First-principles data

crystal; symmetry; functional; result; experiment
Cu3Au-type VPt3; -; DFT-PBEsol; "ħω_p (majority spin) 4.0 eV; density of states at the Fermi energy in the majority spin channel 1.02 per eV per atom; EPC constant λ (majority spin) 0.58; majority-spin transport electron-phonon coupling constant 0.68; Drude plasma energy ħω_p in the minority-spin channel 2.2 eV; minority-spin density of states at the Fermi level 0.15 per eV per atom"; -
tetragonal SrNiSi3; I4mm; DFT-r2SCAN; "Drude plasma energy 4.9 eV; Fermi-surface rms of the electron group velocity 0.70 ×10⁶ m/s; ω_log 24 meV; Allen–Dynes root-mean-square phonon frequency ω2 28 meV; λ⟨ω²⟩ 350 meV²; phonon energy at which the cumulative electron-phonon coupling λ(ω) reaches half its total 24 meV"; -
SmGaSb2; C2221; DFT-r2SCAN; "a-axis plasma energy 4.0 eV; plasma energy ħω_p in the b direction 1.1 eV; ħω_p,c 4.0 eV"; -
cubic Y6Mg23Ga; Fm-3m; DFT-r2SCAN; "Drude plasma energy 2.5 eV; Fermi-surface rms of the electron group velocity 0.36 ×10⁶ m/s; ω_log 14 meV; Allen–Dynes root-mean-square phonon frequency ω2 19 meV; λ⟨ω²⟩ 90 meV²; phonon energy at which the cumulative electron-phonon coupling λ(ω) reaches half its total 16 meV"; -
4H-Ag; P63/mmc; DFT-r2SCAN; "Drude plasma energy 9.2 eV; Fermi-surface rms of the electron group velocity 1.45 ×10⁶ m/s; electronic density of states N(EF) for both spin directions 0.27 per eV per atom; electron–phonon coupling constant λ 0.15; λtr 0.14; phonon energy at which the cumulative transport electron-phonon coupling reaches half its total 12 meV"; Ag (Fm-3m): plasma energy 8.9 eV (Drude fit to optical data), electron–phonon coupling constant 0.1 (point-contact (transport-like) lambda, free-electron model, point-contact spectroscopy)
tetragonal ZrSiS; P4/nmm; DFT-r2SCAN; "Drude plasma energy 2.5 eV; Fermi-surface rms of the electron group velocity 0.61 ×10⁶ m/s; ω_log 30 meV; Allen–Dynes root-mean-square phonon frequency ω2 33 meV; λ⟨ω²⟩ 120 meV²; phonon energy at which the cumulative electron-phonon coupling λ(ω) reaches half its total 33 meV"; plasma energy 1.08 eV (along c, by polarised reflectivity)
tetragonal Ta5Sb4; I4/m; PBEsol with spin–orbit coupling; "a-axis plasma energy 2.3 eV; ħω_p,c 2.8 eV"; -
orthorhombic TaPt3; Pmmn; DFT-r2SCAN; "Drude plasma energy 3.8 eV; Fermi-surface rms of the electron group velocity 0.42 ×10⁶ m/s; electronic density of states N(EF) for both spin directions 0.49 per eV per atom; electron–phonon coupling constant λ 0.44; λtr 0.42; phonon energy at which the cumulative transport electron-phonon coupling reaches half its total 13 meV"; -
ScGa2; Imma; DFT-r2SCAN; "Drude plasma energy 4.4 eV; Fermi-surface rms of the electron group velocity 0.49 ×10⁶ m/s; electronic density of states N(EF) for both spin directions 0.54 per eV per atom; electron–phonon coupling constant λ 0.42; λtr 0.46; phonon energy at which the cumulative transport electron-phonon coupling reaches half its total 18 meV"; -
tetragonal YPt5Sb; P4/mmm; PBEsol with spin–orbit coupling; "Drude plasma energy 2.3 eV; Fermi-surface rms of the electron group velocity 0.56 ×10⁶ m/s; ω_log 9.5 meV; Allen–Dynes root-mean-square phonon frequency ω2 12 meV; λ⟨ω²⟩ 14 meV²; phonon energy at which the cumulative electron-phonon coupling λ(ω) reaches half its total 10 meV"; -
tetragonal HfNiCuSi2; I-4m2; PBEsol with spin–orbit coupling; "Drude plasma energy 4.4 eV; Fermi-surface rms of the electron group velocity 0.61 ×10⁶ m/s; ω_log 20 meV; Allen–Dynes root-mean-square phonon frequency ω2 27 meV; λ⟨ω²⟩ 140 meV²; phonon energy at which the cumulative electron-phonon coupling λ(ω) reaches half its total 17 meV"; -
tetragonal CaSc2Pd3; P4/mmm; DFT-r2SCAN; "Drude plasma energy 5.6 eV; Fermi-surface rms of the electron group velocity 0.64 ×10⁶ m/s; electronic density of states N(EF) for both spin directions 0.57 per eV per atom; electron–phonon coupling constant λ 0.25; λtr 0.29; phonon energy at which the cumulative transport electron-phonon coupling reaches half its total 9.9 meV"; -
eta-AuSn4; Ccce; PBEsol with spin–orbit coupling; "Drude plasma energy 5.2 eV; Fermi-surface rms of the electron group velocity 0.76 ×10⁶ m/s; ω_log 7.0 meV; Allen–Dynes root-mean-square phonon frequency ω2 9.4 meV; λ⟨ω²⟩ 63 meV²; phonon energy at which the cumulative electron-phonon coupling λ(ω) reaches half its total 6.9 meV"; -
HfCuSn; P63mc; DFT-r2SCAN; "Drude plasma energy 3.2 eV; Fermi-surface rms of the electron group velocity 0.49 ×10⁶ m/s; electronic density of states N(EF) for both spin directions 0.31 per eV per atom; electron–phonon coupling constant λ 0.28; λtr 0.29; phonon energy at which the cumulative transport electron-phonon coupling reaches half its total 12 meV"; -
rhombohedral ScAl3; R-3m; DFT-r2SCAN; "a-axis plasma energy 4.3 eV; ħω_p,c 3.8 eV"; -
Ca3AuIn3Ge2; P-62m; PBEsol with spin–orbit coupling; "a-axis plasma energy 2.9 eV; ħω_p,c 2.9 eV"; -
tetragonal Er2MgGe2; P4/mbm; DFT-r2SCAN; "Drude plasma energy 2.8 eV; Fermi-surface rms of the electron group velocity 0.53 ×10⁶ m/s; ω_log 16 meV; Allen–Dynes root-mean-square phonon frequency ω2 18 meV; λ⟨ω²⟩ 65 meV²; phonon energy at which the cumulative electron-phonon coupling λ(ω) reaches half its total 16 meV"; -
monoclinic Pd5B2; C2/c; DFT-r2SCAN; "Drude plasma energy 4.3 eV; Fermi-surface rms of the electron group velocity 0.54 ×10⁶ m/s; ω_log 17 meV; Allen–Dynes root-mean-square phonon frequency ω2 27 meV; λ⟨ω²⟩ 220 meV²; phonon energy at which the cumulative electron-phonon coupling λ(ω) reaches half its total 14 meV"; -
Pt2PdIn; P4/mmm; PBEsol with spin–orbit coupling; "Drude plasma energy 4.0 eV; Fermi-surface rms of the electron group velocity 0.36 ×10⁶ m/s; ω_log 11 meV; Allen–Dynes root-mean-square phonon frequency ω2 13 meV; λ⟨ω²⟩ 52 meV²; phonon energy at which the cumulative electron-phonon coupling λ(ω) reaches half its total 11 meV"; -
cubic ZrW2; Fd-3m; DFT-r2SCAN; "Drude plasma energy 4.6 eV; Fermi-surface rms of the electron group velocity 0.62 ×10⁶ m/s; ω_log 18 meV; Allen–Dynes root-mean-square phonon frequency ω2 19 meV; λ⟨ω²⟩ 78 meV²; phonon energy at which the cumulative electron-phonon coupling λ(ω) reaches half its total 18 meV"; -
Ba2PdCuP2; P-6m2; DFT-r2SCAN; "a-axis plasma energy 4.0 eV; ħω_p,c 0.18 eV"; -
B11 TiAu; P4/nmm; DFT-r2SCAN; "a-axis plasma energy 4.5 eV; ħω_p,c 3.0 eV"; -
1T-IrTe2; -; DFT-r2SCAN; "Drude plasma energy 4.8 eV; Fermi-surface rms of the electron group velocity 0.60 ×10⁶ m/s; electronic density of states N(EF) for both spin directions 0.61 per eV per atom; electron–phonon coupling constant λ 0.91; λtr 0.89; phonon energy at which the cumulative transport electron-phonon coupling reaches half its total 9.4 meV"; plasma energy 4.84 eV (roughly, in the basal plane, at 300 K, by optical reflectance, on a single crystal)
tetragonal Pd5SnSi; P4/mmm; DFT-r2SCAN; "a-axis plasma energy 3.5 eV; ħω_p,c 3.7 eV"; -
hexagonal LuNiAl; P-62m; DFT-r2SCAN; "a-axis plasma energy 3.7 eV; ħω_p,c 5.7 eV"; -
NbV2C2; R-3m; DFT-r2SCAN; "Drude plasma energy 4.8 eV; Fermi-surface rms of the electron group velocity 0.44 ×10⁶ m/s; electronic density of states N(EF) for both spin directions 0.50 per eV per atom; electron–phonon coupling constant λ 0.39; λtr 0.42; phonon energy at which the cumulative transport electron-phonon coupling reaches half its total 32 meV"; -
cubic HoGa3; Pm-3m; DFT-r2SCAN; "Drude plasma energy 7.3 eV; Fermi-surface rms of the electron group velocity 0.94 ×10⁶ m/s; ω_log 12 meV; Allen–Dynes root-mean-square phonon frequency ω2 14 meV; λ⟨ω²⟩ 140 meV²; phonon energy at which the cumulative electron-phonon coupling λ(ω) reaches half its total 12 meV"; -
A15 Nb3Rh; -; DFT-r2SCAN; "Drude plasma energy 3.9 eV; Fermi-surface rms of the electron group velocity 0.44 ×10⁶ m/s; electronic density of states N(EF) for both spin directions 0.50 per eV per atom; electron–phonon coupling constant λ 0.43; λtr 0.43; phonon energy at which the cumulative transport electron-phonon coupling reaches half its total 17 meV"; -
B20 RhSn; -; DFT-r2SCAN; "Drude plasma energy 1.9 eV; Fermi-surface rms of the electron group velocity 0.32 ×10⁶ m/s; electronic density of states N(EF) for both spin directions 0.23 per eV per atom; electron–phonon coupling constant λ 0.15; λtr 0.15; phonon energy at which the cumulative transport electron-phonon coupling reaches half its total 14 meV"; -
BaPtIn2; Cmcm; DFT-r2SCAN; "Drude plasma energy 3.8 eV; Fermi-surface rms of the electron group velocity 0.61 ×10⁶ m/s; ω_log 8.4 meV; Allen–Dynes root-mean-square phonon frequency ω2 10 meV; λ⟨ω²⟩ 37 meV²; phonon energy at which the cumulative electron-phonon coupling λ(ω) reaches half its total 8.7 meV"; -
Ti2SnC MAX phase; P63/mmc; PBEsol with spin–orbit coupling; "a-axis plasma energy 5.0 eV; ħω_p,c 3.2 eV"; -
tetragonal BaNb7O9; P4/mmm; DFT-r2SCAN; "a-axis plasma energy 3.5 eV; ħω_p,c 1.5 eV"; -